Calculated properties

Be2Zn3CdSe2S2Te2 [P1]
functional: AK13
remark: doubtful
hole mass (harmonic mean over directions): 0.620 m_e

CdMg6S7 [R3m]
functional: DFT (PBEsol)
lowest optical phonon at the zone centre (negative if imaginary): 30.32 cm⁻¹
mean electronic relative permittivity: 4.399
long-wavelength refractive index (mean over directions): 2.097
birefringence (extraordinary less ordinary index): -0.012

Cr2Pt [No. 227]
functional: optPBE-vdW
formation energy: -0.1 eV per atom

BeCdO2 [No. 122], pressure: 6 GPa
functional: N12-SX
calculated smallest direct gap: 3.229 eV

PtCoSi [P4/nmm]
functional: MACE-MPA-0 (machine-learned potential)
remark: without LO-TO splitting
highest zone-center phonon: 388 cm⁻¹

PbWO3 [Pm-3m]
functional: DFT (PBEsol)
density of states within about 0.2 eV of the Fermi level: 0.403 states/eV per atom
shear modulus (Hill average): 40.92 GPa
Young's modulus (Hill average): 115.6 GPa
elastic constant C11: 358.2 GPa
elastic constant C12: 150.6 GPa
elastic constant C44: 19.37 GPa

Zn3Ga3Sb2AsS3 [No. 8]
functional: SCAN+rVV10
hole mass (harmonic mean over directions): 0.141 m_e

Ca3Se2Te [No. 164], pressure: 1 GPa
functional: DFT (PBEsol)
calculated band gap: 1.3 eV

Ca2SbI [No. 166]
functional: DFT (r2SCAN)
hole mass (harmonic mean over directions): 0.537 m_e
shear modulus (Hill average): 15.96 GPa
Young's modulus (Hill average): 40.11 GPa
elastic constant C11: 55.17 GPa
elastic constant C12: 18.12 GPa

BaPbPtO3 [No. 12]
functional: MACE-MPA-0 (machine-learned potential)
bulk modulus: 69 GPa

ZrFe4Pd [No. 216]
functional: PBEsol+SOC
magnetic moment: 1.4 μB per atom

HfAgGa [No. 187]
functional: rSCAN
density of states within about 0.2 eV of the Fermi level: 0.484 states/eV per atom
mean Fermi velocity: 5.029 10⁵ m/s

AgTeF6 [No. 225], biaxially strained by +1.6% in the (111) plane
functional: MS-B86bl
volume: 21 Å³ per atom

BaHgS2 [R-3m]
functional: DFT (PBEsol)
electron effective mass: 0.41 electron masses

RbYRuH6 [F-43m]
functional: DFT (r2SCAN)
calculated smallest direct gap: 2.540 eV

SrWS4 [No. 88]
functional: DFT (r2SCAN)
volume: 26 Å³ per atom

Ca3ZnO4 [No. 6]
functional: DFT (r2SCAN)
mean distance from the Ca site to its 4 nearest neighbours: 2.287 Å

BaZn2Ni [No. 160]
functional: hybrid DFT (HSE06)
formation energy: -0.2 eV per atom

WRu2Li [Fm-3m]
functional: r²SCAN-L
volume: 14 Å³ per atom

NiO [No. 166], uniaxial strain ∥ [1-100]: -3%
functional: PBEsol+SOC
calculated band gap: 0.7 eV
experiment: unstrained NiO (R-3m): band gap 4.0 eV (powder, O K-edge x-ray emission and absorption)

MgHfNi2 [No. 225]
functional: r²SCAN+rVV10
density of states within about 0.2 eV of the Fermi level: 0.632 states/eV per atom
mean Fermi velocity: 5.383 10⁵ m/s

CaCu3B2 [No. 191]
functional: MS-PBEl
volume: 12 Å³ per atom

NaIrS2 [No. 160]
functional: HISS
calculated band gap: 2.7 eV

HfVS2Se2 [C2/m]
functional: rVV10
bulk modulus: 40 GPa

Ag2ZnSiO4 [Pc], +3% biaxial strain in the (001) plane
functional: revPBE0
calculated band gap: 3.0 eV

BaBiO2Br [No. 107]
functional: evGW0@r²SCAN
calculated smallest direct gap: 3.521 eV

Ta2CrIr [P4/mmm]
functional: DFT (r2SCAN)
density: 16.39 g/cm³
mean distance to the nearest neighbour: 2.687 Å
lattice constant a: 3.136 Å
lattice constant c: 6.242 Å
mean distance from the Ir site to its 8 nearest neighbours: 2.763 Å

SnTe [No. 62]
functional: rev-vdW-DF2
volume: 32 Å³ per atom
experiment: SnTe (Fm-3m): volume 31.45 Å³/atom (diffraction)

NbOsAs [No. 216]
functional: PET-OMat-S (machine-learned potential)
shear modulus (Hill average): 66.28 GPa
Young's modulus (Hill average): 178.0 GPa
elastic constant C11: 258.4 GPa
elastic constant C12: 153.6 GPa
elastic constant C44: 77.59 GPa
Poisson's ratio (Hill average): 0.343

ordered Zr0.5Ti0.5Si2 [No. 12]
functional: SG4
volume: 15 Å³ per atom

Y4C2SbAs [No. 187]
functional: BLYP
volume: 22 Å³ per atom

ordered Al0.75In0.25P0.25As0.25Sb0.5 [No. 8]
functional: DFT (r2SCAN)
electron effective mass: 0.14 electron masses